First-principles data

At the DD-RSH-CAM level, neutral V_K (site 1 of 3) in K3BiO4 [P-1, no. 2] (32-atom host supercell) shows a calculated widest gap near the Fermi level of 4.761 eV, a calculated gap between filled and empty levels of 4.761 eV, a net spin moment of the cell of 1 μB and a largest spin moment on one atom of 0.902 μB. According to DFT-r2SCAN, CsRbBr2F2 [I4mm, no. 107] has a calculated widest gap near the Fermi level of 2.721 eV and a calculated gap between filled and empty levels of 2.721 eV. According to DFT-PBEsol, Ge_Sb (site 2 of 3) in Ga5Al2P4Sb3 [Cm, no. 8] (1 out of 9) (remark: doubtful) has a net spin moment of the cell of 0.348 μB and a largest spin moment on one atom of 0.032 μB. At the DFT-r2SCAN level, GaP [P42/mnm] shows a volume of 21 Å³ per atom. Measurements on GaP (F-43m) find a volume of 20.24 Å³/atom (diffraction).